Computed values

At the M06-SX level, chalcopyrite magnesium silicon diphosphide (+1% uniaxial strain along [100]) shows a calculated band gap of 1.95 eV. Experimentally, unstrained MgSiP2 (chalcopyrite, I-42d) has a band gap of 2.34 eV (UV-vis-NIR transmittance).
At the OFR2 level, Ti5Ru [P4/mmm] shows an energy of formation of -0.22 eV per atom.
According to HSE06, YSH [P63/mmc] (-2% biaxial strain in the (11-20) plane) has a lattice constant a of 3.705 Å, a lattice constant c of 7.242 Å, a density of 4.636 g/cm³, a mean distance to the nearest neighbour of 2.350 Å, a shortest distance from Y to its first shell of neighbours of 2.132 Å and a longest distance from Y to its first shell of neighbours of 2.167 Å.
According to HSE06, Rb3AuBr2 [I4/mmm] has a density of 3.907 g/cm³, a mean distance to the nearest neighbour of 3.489 Å, a lattice constant a of 4.969 Å, a lattice constant c of 21.11 Å and a mean distance from the Br site to its 6 nearest neighbours of 3.509 Å.
According to LDA+U, CuAgB2S2Se2 [C2] (-1.6% biaxial strain in the (010) plane) has a calculated band gap of 1.70 eV.
According to r²SCAN, Ca4BiTe2Br [I4/mmm] (at 1.5 GPa) has a lowest optical phonon at the zone centre (negative if imaginary) of 53.14 cm⁻¹.
At the BEEF-vdW level, ZrNiCuAl [P-3m1] shows a calculated band gap of 0.00 eV.
At the PBEsol level, Hf2In2N [R-3m] (at 12 GPa) shows a lowest optical phonon at the zone centre (negative if imaginary) of 56.04 cm⁻¹.
At the HSE06 level, Pb4CdSTe4 [R-3m] (+1.6% biaxial strain in the (0001) plane, other dimensions held) shows a mean distance to the nearest neighbour of 3.151 Å, a shortest distance from Te to its first shell of neighbours of 3.097 Å and a longest distance from Te to its first shell of neighbours of 3.282 Å.
According to PBEsol, PtRh [P-6m2] has a resistivity times mean free path, ρλ (in the basal plane) of 4.244 10⁻¹⁶ Ω m² and a resistivity times mean free path, ρλ (along c) of 3.449 10⁻¹⁶ Ω m².
According to HSE06, Pt5Pd3 [R-3m] has a calculated band gap of 0.00 eV.
According to r²SCAN, InGa2As2Sb [P3m1] has an energy of formation of -0.27 eV per atom.
According to PBEsol, TiGeTe [P4/nmm] has a volume of 18.8 Å³ per atom.
According to optB88-vdW, molybdenum monophosphide [P-6m2] (+1.2% shear strain between [11-20] and [0001]) has a lowest optical phonon at the zone centre (negative if imaginary) of 374.2 cm⁻¹.
At the PET-OMat-S (machine-learned potential) level, RuW2AlN4 [P3m1] shows an elastic constant C44 of 60.03 GPa, a Poisson's ratio (Hill average) of 0.385, a longitudinal speed of sound in a polycrystal of 5.550 km/s, a transverse speed of sound in a polycrystal of 2.399 km/s and an elastic Debye temperature of 357.0 K.
At the HISS level, ZrNbAlC [P63mc] shows a calculated band gap of 0.00 eV.